How well do first-principles methods describe Ti3Sb (Pm-3n)?

### Superconducting temperature
| source | value | notes |
|---|---|---|
| isotropic Eliashberg theory in PBEsol | 19.9 K | calculated |
| anisotropic Eliashberg theory in PBEsol | 19.5 K | calculated |
| experiment | 5.8 K | A15 |
| experiment | 5.6 K | A15 |
| experiment | 6.7 K | from the magnetic susceptibility, on a polycrystal |
| experiment | 5.7 K | A15 |

### Volume
| source | value | notes |
|---|---|---|
| HISS | 17.32 Å³/atom | calculated |
| DFT-PBE | 17.77 Å³/atom | calculated |
| DFT-PBEsol | 17.09 Å³/atom | calculated |
| RPBE | 18.42 Å³/atom | calculated |
| DFT (LDA) | 16.55 Å³/atom | calculated |
| DFT-HSE06 | 17.42 Å³/atom | calculated |
| SevenNet-l3i5 (machine-learned potential) | 17.77 Å³/atom | calculated |
| PET-OMat-S (machine-learned potential) | 17.75 Å³/atom | calculated |
| PET-OMAD-S (machine-learned potential) | 17.09 Å³/atom | calculated |
| r2SCAN+D3(BJ) | 17.2 Å³/atom | calculated |
| rev-vdW-DF2 | 17.37 Å³/atom | calculated |
| CHGNet 0.3.0 (machine-learned potential) | 17.85 Å³/atom | calculated |
| DFT-r2SCAN | 17.85 Å³/atom | calculated |
| SevenNet-0 (machine-learned potential) | 17.81 Å³/atom | calculated |
| experiment | 17.76 Å³/atom | diffraction |

### Band gap
| source | value | notes |
|---|---|---|
| revTPSS | 0.00 eV | calculated |
| WC | 0.00 eV | calculated |
| DFT (LDA) | 0.00 eV | calculated |
| PW91 | 0.00 eV | calculated |
| RPBE | 0.00 eV | calculated |
| LAK | 0.00 eV | calculated |
| DFT-r2SCAN | 0.00 eV | calculated |
| revPBE | 0.00 eV | calculated |
| r2SCAN+SOC | 0.00 eV | calculated |
| DFT-PBEsol | 0.00 eV | calculated |
| DFT-HSE06 | 0.00 eV | calculated |
| r2SCAN+D3(BJ) | 0.00 eV | calculated |
| DFT-PBE | 0.00 eV | calculated |
| AM05 | 0.00 eV | calculated |
| experiment | 0 eV | a metal, no gap |

### Electron-phonon coupling
| source | value | notes |
|---|---|---|
| linear response in PBEsol | 1.52 | calculated |
| experiment | 0.74 | polycrystal, by McMillan's formula, inverted McMillan formula from Tc and the Debye temperature |

### Lattice constant a
| source | value | notes |
|---|---|---|
| DFT-PBE | 5.22 Å | calculated |
| DFT-r2SCAN | 5.207 Å | calculated |
| DFT-PBEsol | 5.151 Å | calculated |
| experiment | 5.219 Å | Cr3Si type (A15) |
| experiment | 5.223 Å | polycrystal, 295 K, powder X-ray diffraction |
| experiment | 5.213 Å | single crystal, 300 K, single-crystal X-ray diffraction |
| experiment | 5.217 Å | A15 |

### Debye temperature
| source | value | notes |
|---|---|---|
| PET-OMAD-S (machine-learned potential) | 306.4 K | calculated |
| DFT-r2SCAN | 409 K | calculated |
| DFT-PBEsol | 273.2 K | calculated |
| experiment | 251 K | polycrystal, calorimetric, T³ term of the low-temperature heat capacity |